First-principles data

DFT-LDA predicts that AuSb2Si4 (C2/m) (+1% biaxial strain in the (001) plane) has a volume of 21 Å³/atom.
PBEsol+D3(BJ) predicts that LiS (P63/mmc) has a Hill-averaged shear modulus GH of 24.82 GPa, an E_VRH of 63.03 GPa, an elastic stiffness c11 of 81.19 GPa, an elastic stiffness c12 of 42.22 GPa and an elastic stiffness c13 of 9.62 GPa.
MS0 predicts that C5HfTi3W (R3m) (at 6 GPa) has a density of states N(E) averaged over approximately EF ± 0.2 eV of 0.200 states/eV per atom.
MACE-MPA-0 (machine-learned potential) gives BiIn2Sb (P21/m) (+1.5% biaxial strain in the (100) plane) a strain energy Es of 2.138 meV per atom and an average in-plane stress (tensile positive) of 0.740 GPa.
HISS gives Heusler MnRu2Sb a volume of 15 Å³/atom.
TASK gives N (P63/mmc) a calculated direct band gap of 8.477 eV. Experimentally, N2 (Pa-3) has an optical gap of 8.5 eV (film, 6 K, VUV absorption).
N12 predicts that NiAs-type beryllium telluride has a density of states N(E) averaged over approximately EF ± 0.2 eV of 0.166 states/eV per atom and a ⟨vF⟩ of 5.912 10⁵ m/s.
HSE06 hybrid DFT gives Au3Bi3Te5Se (Cm) a hole eff. mass (directional harmonic avg.) of 0.269 m_0.
DFT-LDA predicts that CoV (Pm-3m) has an orbital magnetic moment of the most magnetic element of 0.031 μ_B.
DFT (PBEsol) gives Ga3N8Sc5 (Cmmm) a calculated direct band gap of 0.660 eV.
TASK predicts that Mn3MoO6 (R-3) has a strong-absorption onset (α = 10 μm⁻¹) of 0.835 eV, a reflectance at 589 nm of 17.09 %, a refractive index at 589 nm of 1.685, an extinction coefficient at 589 nm of 0.959, a refractive index at 193 nm of 1.762 and an extinction coefficient at 193 nm of 0.727.
r2SCAN+SOC predicts that CuHf2IrTi2 (P4/mmm) has a volume of 17 Å³/atom.